First-principles data

With r²SCAN, we obtain for Ti<sub>8</sub>CN<sub>3</sub> (space group No. 21) (under biaxial strain of +2.4% in the (001) plane) a unit cell dimension a of 6.025 Å, a lattice constant b of 9.103 Å, a c of 5.778 Å, a ρ of 4.580 g/cc, an average distance from each atom to its closest neighbor of 2.089 Å and a shortest C–neighbor distance in the first coordination shell of 2.101 Å.
Calculations on ordered PtGe<sub>0.25</sub>Si<sub>0.75</sub> (space group No. 6) (under biaxial strain of -2.4% in the (100) plane) with GGA-PBE yield a unit cell dimension a of 5.879 Å, a lattice constant b of 3.571 Å, a c of 5.887 Å, a ρ of 12.59 g/cc, an average distance from each atom to its closest neighbor of 2.443 Å and a shortest Pt–neighbor distance in the first coordination shell of 2.427 Å.
With r²SCAN, we obtain for dolomite-type SrB<sub>2</sub>SnO<sub>6</sub> a unit cell dimension a of 4.961 Å, a c of 16.84 Å, a ρ of 4.495 g/cc and an average distance from each atom to its closest neighbor of 1.562 Å. Experiment gives it a = 4.941, c = 16.768 Å (diffraction).
Calculations on TlI-type SnS with GGA-PBEsol yield a unit cell dimension a of 4.039 Å, a lattice constant b of 11.30 Å, a c of 4.036 Å, a ρ of 5.435 g/cc, an average distance from each atom to its closest neighbor of 2.589 Å and a minimum Sn–neighbor distance d<sub>min</sub> of 2.589 Å. In the lab, SnS (orthorhombic, Pnma) shows a density of 5.08 g/cm³.
Calculations on AuAgGa<sub>2</sub> (space group No. 225) with GGA-PBE yield a unit cell dimension a of 6.619 Å, a ρ of 10.18 g/cc, an average distance from each atom to its closest neighbor of 2.866 Å, a shortest Ag–neighbor distance in the first coordination shell of 2.866 Å and a distance from Ag to its farthest first-shell neighbor of 2.866 Å.
With GGA-PBEsol, we obtain for ordered Mg<sub>0.25</sub>Cd<sub>0.25</sub>Zn<sub>0.5</sub>O (space group No. 156) (+2.25% uniaxial strain parallel to [11-20]) a unit cell dimension a of 3.311 Å, a c of 10.74 Å, a ρ of 5.314 g/cc, an average distance from each atom to its closest neighbor of 1.993 Å, a shortest O–neighbor distance in the first coordination shell of 1.954 Å and a distance from O to its farthest first-shell neighbor of 2.220 Å.
With GGA-PBE, we obtain for Hf<sub>3</sub>ZrCN<sub>3</sub> (space group No. 160) a unit cell dimension a of 3.240 Å, a c of 31.75 Å, a ρ of 11.75 g/cc, an average distance from each atom to its closest neighbor of 2.269 Å, a shortest Zr–neighbor distance in the first coordination shell of 2.304 Å and a distance from Zr to its farthest first-shell neighbor of 2.357 Å.
Calculations on ordered W<sub>0.5</sub>Mo<sub>0.5</sub>Se<sub>2</sub> (space group No. 164) (under biaxial strain of +1.5% in the (0001) plane) with rev-vdW-DF2 yield a unit cell dimension a of 3.352 Å, a c of 25.93 Å, a ρ of 7.839 g/cc, an average distance from each atom to its closest neighbor of 2.553 Å, a shortest Se–neighbor distance in the first coordination shell of 2.550 Å and a distance from Se to its farthest first-shell neighbor of 2.556 Å.
With PBE+D3(BJ), we obtain for Pt<sub>3</sub>TeSe<sub>5</sub> (space group No. 156) (under biaxial strain of +3% in the (0001) plane) a unit cell dimension a of 3.938 Å, a c of 13.96 Å, a ρ of 9.813 g/cc, an average distance from each atom to its closest neighbor of 2.581 Å, a shortest Pt–neighbor distance in the first coordination shell of 2.566 Å and a distance from Pt to its farthest first-shell neighbor of 2.646 Å.
With GGA-PBEsol, we obtain for LiLaAg<sub>2</sub> (space group No. 123) (+1.6% uniaxial strain parallel to [110]) a unit cell dimension a of 5.214 Å, a c of 3.292 Å, a ρ of 6.712 g/cc, an average distance from each atom to its closest neighbor of 3.083 Å, a shortest La–neighbor distance in the first coordination shell of 3.083 Å and a distance from La to its farthest first-shell neighbor of 3.731 Å.
Calculations on ordered In<sub>0.25</sub>Ga<sub>0.5</sub>Al<sub>0.25</sub>P (space group No. 6) (+1% uniaxial strain parallel to [001]) with GGA-PBE yield a unit cell dimension a of 6.506 Å, a lattice constant b of 3.947 Å, a c of 6.939 Å, a ρ of 3.776 g/cc, an average distance from each atom to its closest neighbor of 2.406 Å and a shortest Ga–neighbor distance in the first coordination shell of 2.359 Å.
Calculations on ordered W<sub>0.125</sub>Mo<sub>0.875</sub> (space group No. 10) with GGA-PBEsol yield a unit cell dimension a of 2.714 Å, a lattice constant b of 8.858 Å, a c of 5.192 Å, a ρ of 11.56 g/cc, an average distance from each atom to its closest neighbor of 2.709 Å and a ∠(a, c) of the conventional cell of 100.0 deg.
With PBE+D3(BJ), we obtain for AlB<sub>3</sub>N<sub>4</sub> (space group No. 25) (pressure: 3 GPa) a unit cell dimension a of 2.631 Å, a lattice constant b of 5.985 Å, a c of 4.696 Å, a ρ of 2.592 g/cc, an average distance from each atom to its closest neighbor of 1.496 Å and a shortest B–neighbor distance in the first coordination shell of 1.363 Å.
Calculations on Ni3N (space group P6322) (-1% biaxial strain in the (0001) plane) with GGA-PBE yield a unit cell dimension a of 4.562 Å, a c of 4.355 Å, a ρ of 8.041 g/cc, an average distance from each atom to its closest neighbor of 1.877 Å, a shortest N–neighbor distance in the first coordination shell of 1.877 Å and a distance from N to its farthest first-shell neighbor of 1.877 Å. Experimentally, unstrained Ni3N (P6322) has a = 4.594, c = 4.325 Å (powder X-ray diffraction). Experimentally, unstrained Ni3N (hexagonal, P6322) has a density of 7.66 g/cm³.
Calculations on EuZnSiSe<sub>4</sub> (space group No. 40) (under biaxial strain of +0.5% in the (010) plane) with DFT-LDA yield a unit cell dimension a of 10.48 Å, a lattice constant b of 6.088 Å, a c of 10.43 Å, a ρ of 5.601 g/cc, an average distance from each atom to its closest neighbor of 2.422 Å and a shortest Si–neighbor distance in the first coordination shell of 2.291 Å.
With GGA-PBEsol, we obtain for ordered InP<sub>0.6</sub>As<sub>0.4</sub> (space group No. 160) (under biaxial strain of +1.2% in the (0001) plane) a unit cell dimension a of 4.267 Å, a c of 51.27 Å, a ρ of 5.033 g/cc, an average distance from each atom to its closest neighbor of 2.573 Å, a shortest P–neighbor distance in the first coordination shell of 2.550 Å and a distance from P to its farthest first-shell neighbor of 2.587 Å.